DFT results

DFT-LDA gives CaRhGeSi2 in I4mm, no. 107 an average DOS within approximately ±0.4 eV of the Fermi level of 0.376 states/eV per atom. r2SCAN+D3(BJ) predicts that K2GeF6 in P-3m1 has a bulk modulus K of 39 GPa. DFT (r2SCAN) gives PdNi5Te8 in F-43m, no. 216 a mean atomic volume of 22.3 A^3/atom. r2SCAN+rVV10+SOC predicts that a 2D sheet of BiIn3Sb2Te9 in Cm, no. 8 (1-layer) (remark: doubtful) has an electron affinity χ of 4.83 eV. DFT (r2SCAN) gives the (010) face of LaNi2Al5 in Immm, no. 71 (10.5 Å thick film) a γ_surf of 1.66 J/m2. hybrid DFT (HSE06) gives Sr2LuBiO6 in C2/m, no. 12 a calculated widest band gap in the vicinity of the Fermi level of 3.571 eV and a calculated energy gap between occupied and unoccupied states of 3.571 eV. MACE-MPA-0 (machine-learned potential) predicts that a neutral La antisite on the In site (site 1 of 2) in CaLaNi4In2 in Pmm2, no. 25 (32-site supercell, all Δμ = 0 relative to the elemental phases) has a formation energy of 0.77 eV. hybrid DFT (HSE06) gives a Co atom occupying a Ni lattice site in L10 NiPt in P4/mmm, no. 123 (sublattice concentration 1/16) (remark: doubtful: the run may have ended in a false, metastable or unconverged electronic or spin state) an average DOS within approximately ±0.4 eV of the Fermi level of 0.310 states/eV per atom, a spin polarization near the Fermi level of -32.54 %, a total spin magnetic moment of the cell of 26.56 μ_B and a largest atomic spin magnetic moment of 2.461 μ_B. DFT (r2SCAN) predicts that the (001) face of K2TlVSe4 in I-42m, no. 121 (11.4 Å thick film) has an average distance from each atom to its closest neighbor of 2.605 Å, a film thickness t from the outermost nuclear positions of 10.39 Å and a minimum nearest-neighbour distance of 2.245 Å. When undoped ZrO2 (tetragonal, P42/nmc) is measured, the band gap is 5.8 eV. evGW0@r2SCAN predicts that a Pb atom occupying a Zr lattice site in tetragonal zirconium(IV) oxide (sublattice concentration 1/8) has a calculated widest band gap in the vicinity of the Fermi level of 4.117 eV and a calculated energy gap between occupied and unoccupied states of 4.117 eV. Measurements on NaO (P-62m) find a volume of 12.48 Å³/atom (diffraction). r2SCAN50 gives NaO in P-6m2 a mean atomic volume of 12.1 A^3/atom. SCAN+rVV10 gives a Re atom occupying a vanadium lattice site in B-divanadium pentoxide (sublattice concentration 1/8) (remark: doubtful: it includes the strain energy of another functional's geometry) an energy of substitution of 3.35 eV.